With LAK, we obtain for MnRu2Si (Fm-3m) (on the lattice of MnFe2Si) a density of states within about 0.2 eV of the Fermi level of 0.429 states/eV per atom, a mean Fermi velocity of 4.049 10⁵ m/s, a spin polarisation near the Fermi level of 93.72 % and a largest spin moment on one atom of 2.978 μB.
Calculations on VSn2Se6 (P-3m1) with LDA yield a density of states within about 0.2 eV of the Fermi level of 0.411 states/eV per atom, a spin polarisation near the Fermi level of 65.84 % and a largest spin moment on one atom of 1.266 μB.
Calculations on Ru3Pt (Pm-3m) (on the lattice of Fe3Pt) with r2SCAN+rVV10 yield a density of states within about 0.2 eV of the Fermi level of 0.879 states/eV per atom and a mean Fermi velocity of 6.603 10⁵ m/s.
Calculations on RhSe2 (P-3m1) with optB86b-vdW yield a density of states within about 0.2 eV of the Fermi level of 0.602 states/eV per atom and a mean Fermi velocity of 5.335 10⁵ m/s.
With SCAN, we obtain for PtPdNi2Si4 (Pm) a density of states within about 0.2 eV of the Fermi level of 0.257 states/eV per atom.
With LDA, we obtain for SrNi5 (P6/mmm) a density of states within about 0.2 eV of the Fermi level of 1.420 states/eV per atom and a largest spin moment on one atom of 0.000 μB.
With LAK, we obtain for Co3PdSi4 (R3) a density of states within about 0.2 eV of the Fermi level of 0.426 states/eV per atom.
Calculations on HfTiCN (R3m) (on the lattice of HfZrCN) with LDA yield a density of states within about 0.2 eV of the Fermi level of 0.354 states/eV per atom and a mean Fermi velocity of 5.740 10⁵ m/s.
With GFN1-xTB (tight binding), we obtain for NbWSe4 (P-6m2) (+3.6% biaxial strain in the (0001) plane) a density of states within about 0.2 eV of the Fermi level of 0.826 states/eV per atom, an energy relative to the unstrained cell of 22.21 meV/atom and a mean in-plane stress, positive in tension of 5.016 GPa.
With PBEsol, we obtain for RhSi (P21/c) (-1.2% uniaxial strain along [001]) (remark: doubtful: the average over energy may be far from the value at the Fermi level itself, and can even change the other way) a density of states within about 0.2 eV of the Fermi level of 0.084 states/eV per atom.
Calculations on hcp Sc (P63/mmc) with SCAN yield a density of states within about 0.2 eV of the Fermi level of 1.941 states/eV per atom.
Calculations on GaAl (R-3m) (-2% biaxial strain in the (0001) plane) with PBE+D4 yield a density of states within about 0.2 eV of the Fermi level of 0.390 states/eV per atom.
Calculations on WC-type HfS (P-6m2) with LDA yield a density of states within about 0.2 eV of the Fermi level of 0.076 states/eV per atom.
Calculations on Mn3Rh2Al3 (P-6m2) with r2SCAN yield a density of states within about 0.2 eV of the Fermi level of 0.256 states/eV per atom, a spin polarisation near the Fermi level of 80.17 % and a largest spin moment on one atom of 3.873 μB.
With LDA, we obtain for SrNi2As2 (I4/mmm) a density of states within about 0.2 eV of the Fermi level of 0.646 states/eV per atom.
With AM05, we obtain for SrRuO3 (I4/mcm) (-2.4% uniaxial strain along [100]) a density of states within about 0.2 eV of the Fermi level of 0.599 states/eV per atom, a spin polarisation near the Fermi level of -14.49 % and a largest spin moment on one atom of 1.032 μB. As measured, unstrained SrRuO3 (Pnma) has an ordered moment of 1.4 μB (for Ru, neutron powder diffraction).
With BLYP, we obtain for ZrNbN2 (P4/mmm) a density of states within about 0.2 eV of the Fermi level of 0.456 states/eV per atom and a mean Fermi velocity of 7.978 10⁵ m/s.
With rSCAN, we obtain for δ-VN a density of states within about 0.2 eV of the Fermi level of 0.830 states/eV per atom and a mean Fermi velocity of 4.319 10⁵ m/s.
Calculations on NbVCSi (P4/mmm) with PBE yield a density of states within about 0.2 eV of the Fermi level of 0.668 states/eV per atom and a mean Fermi velocity of 4.327 10⁵ m/s.
Calculations on Zr3NbC4 (R-3m) (-1.2% uniaxial strain along [1-100]) with vdW-DF-cx yield a density of states within about 0.2 eV of the Fermi level of 0.272 states/eV per atom.
Calculations on WAl (Cmmm) (on the lattice of NbAl) with r2SCAN yield a density of states within about 0.2 eV of the Fermi level of 0.681 states/eV per atom and a mean Fermi velocity of 6.203 10⁵ m/s.
Calculations on AlCu (P4/mmm) (-2% biaxial strain in the (110) plane) with PBEsol yield a density of states within about 0.2 eV of the Fermi level of 0.298 states/eV per atom, a mean Fermi velocity of 9.292 10⁵ m/s, an energy relative to the unstrained cell of 9.080 meV/atom and a mean in-plane stress, positive in tension of -5.867 GPa.
Calculations on TaSiC2 (Pmm2) with rev-vdW-DF2 yield a density of states within about 0.2 eV of the Fermi level of 0.388 states/eV per atom.
With PBE+D3(BJ), we obtain for NbSe2 (P-3m1) (on the lattice of NbS2) a density of states within about 0.2 eV of the Fermi level of 0.489 states/eV per atom, a mean Fermi velocity of 5.794 10⁵ m/s, a shear modulus (Hill average) of 68.43 GPa, a Young's modulus (Hill average) of 170.0 GPa, an elastic constant C11 of 219.1 GPa and an elastic constant C12 of 55.39 GPa.